orthorhombic Al4Pt2Ir2Sm3 in Immm / DFT (PBE) / V/N 20 A^3/atom
tetragonal V2AlBO8 in I-4 / r2SCAN meta-GGA / V/N 17 A^3/atom
(C4H8O2)(Br2)2 in P-1 / r2SCAN+D4 / V/N 17 A^3/atom
reidite (ZrSiO4) in I41/a / r2SCAN meta-GGA / V/N 10 A^3/atom; vs measured: volume = 10.09 Å³/atom (diffraction)
LaOS in Cmce / r2SCAN+rVV10 / V/N 19 A^3/atom; vs measured: volume = 19.43 Å³/atom (diffraction)
monoclinic ReMn2K2O6 in C2/m / r2SCAN meta-GGA / V/N 14 A^3/atom
orthorhombic VTi5Ge2B in Amm2 / r2SCAN meta-GGA / V/N 15 A^3/atom
monoclinic Cu3O2H2F4 in P21/c / r2SCAN meta-GGA / V/N 10 A^3/atom; vs measured: volume = 10.08 Å³/atom (diffraction)
cubic RuTaSb in F-43m / rev-vdW-DF2 / V/N 19 A^3/atom
L21 SnCoRh2 / DFT (PBE) / V/N 15 A^3/atom
BaCa2Sb2 in I4/mmm / HSEsol / V/N 36 A^3/atom
CuMoI4 in Pmc21 / r2SCAN+rVV10 / V/N 32 A^3/atom
Rb3Cu3Sb2 in R-3m / HSE06 hybrid DFT / V/N 32 A^3/atom
LiReO4 in F-43m / DFT (PBE) / V/N 26 A^3/atom; vs measured: LiReO4 (P-1): volume = 14.47 Å³/atom (diffraction)
trigonal CoF2 in P-31m / r2SCAN+U / V/N 11 A^3/atom; vs measured: CoF2 (P42/mnm): volume = 11.68 Å³/atom (diffraction)
Hf6FeTe2 in P-62m / r2SCAN meta-GGA / V/N 20 A^3/atom